Simulation summary

r²SCAN predicts that orthorhombic SnWO4 has an E_f of -2.02 eV/atom. When SnWO4 (phase not stated) is measured, the formation enthalpy is -1163 kJ/mol (298 K).
RPBE gives Pd7Se2(0 1 2) surface (P21/c) a RPBE-calculated adsorption energy E_ads for OH of 0.81 eV.
r2SCAN+rVV10 gives NaMg2AlTe4 (Pc) a shear elastic modulus of 10 GPa and a Young's modulus E of 26 GPa.
r2SCAN+rVV10 predicts that SnGe9(2 1 0) surface (I-4) has a specific surface energy of 1.23 J/m2.
r²SCAN predicts that Zr5Ge4 (R3) has a K0 of 120 GPa.
r2SCAN+U predicts that Fe9O10 (P-1) has a crystal density of 5.38 g cm⁻³ and a signed distance to the hull of all other phases (positive above) of 48 meV atom⁻¹.
HSE gives GaRh3O6 (R-3) a calculated E_gap of 2.76 eV.
r2SCAN+rVV10 predicts that NbMoPt6 (P4/mmm) (remark: the magnetic order is undecided) has a max. atomic moment of 0.60 μB, a net magnetization of 0.07 T, a Fermi-level spin polarization magnitude of 16 % and an E(lowest non-FM order) − E(FM) of 0.0 meV per magnetic atom.
RPBE gives NiPt6Al(1 1 2) surface (P4/mmm) a H adsorption energy (RPBE) of -0.44 eV, a RPBE-calculated adsorption energy E_ads for OH of 0.02 eV and an energy of adsorption of H minus that of OH using the Hammer–Hansen–Nørskov revised PBE (RPBE) functional of -0.46 eV.
r²SCAN gives BeThO3 (Pm-3m) a net magnetic moment μ of 0.00 μB per atom.
HSE predicts that Ag3RhS3 (R-3c) has a calculated minimum vertical gap between the valence and conduction bands of 1.85 eV, a bandgap calculated with spin–orbit coupling (SOC) of 1.45 eV, a crystal density of 5.86 g cm⁻³ and a signed distance to the hull of all other phases (positive above) of 54 meV atom⁻¹.
r2SCAN+U+rVV10 predicts that NaNi2CoO4 (P21/m) has a crystal density of 5.98 g cm⁻³ and a signed distance to the hull of all other phases (positive above) of 40 meV atom⁻¹.
r2SCAN+rVV10 gives the (110) surface of TiTeO5 (P21/c) (remark: about 0.7 eV less on a face of like energy) a semilocal ionisation potential IP = E_vac − EV of 9.20 eV and an EA (semi-local DFT) of 6.70 eV.
HSE06 with spin-orbit coupling predicts that Bi3TeS2 (P-3m1) has an offset of the lowest direct bandgap above the fundamental bandgap (HSE06 hybrid functional with spin–orbit interaction) of 0.03 eV and an Eg(HSE06) − Eg(HSE06+SOC) of -0.12 eV.
r2SCAN+rVV10 gives LaBi2SbS6 (P21/m) a net magnetic moment μ of 0.00 μB per atom.
DD-RSH-CAM with spin-orbit coupling gives Cu2BeSiTe4 (Pc) a calculated E_gap of 1.24 eV.
r2SCAN+D4 predicts that ZrSb3 (P21/m) has a crystal density of 7.34 g cm⁻³, a signed distance to the hull of all other phases (positive above) of 45 meV atom⁻¹ and a density of states at the Fermi level of 0.26 per eV per atom.
r²SCAN gives Ti9Si5Te2 (P21/c) an area-weighted mean surface energy from the Wulff construction of 0.62 J/m2, a surface area fraction of the dominant form on the equilibrium crystal shape of 76 %, a flatness of the minimum-surface-energy crystal shape of 5.72, a degree of elongation of the equilibrium particle shape of 1.03, an ECS sphericity of 0.57 and a nanoparticle formation energy (size 5 nm) of -0.659 eV/atom.
r²SCAN gives TiGe2O6(0 1 1) surface (Pbcn) a specific surface energy of 1.34 J/m2.
QSGW predicts that Ba4MgTeO8 (Cmmm) has a smallest direct gap from quasiparticle self-consistent GW of 5.71 eV.
the study of a defect (r2SCAN+rVV10, along one configuration coordinate) gives a Pd atom occupying an Ag lattice site (Pd_{Ag}) in CaAg2SnO4 (C2/c) a width of the acceptor-related luminescence band at room temperature of 0.24 eV.
r²SCAN gives Ni2RhPt (P4/mmm) a mean atomic volume of 12.8 Å³/atom.
r²SCAN gives CoIr14Ga15Al (R3m) a shear elastic modulus of 83 GPa and a Young's modulus E of 222 GPa.
r²SCAN gives FeGa (P4/mmm) a mean atomic volume of 12.9 Å³/atom. Experimentally, FeGa (R-3m) has a volume of 13.33 Å³/atom (diffraction).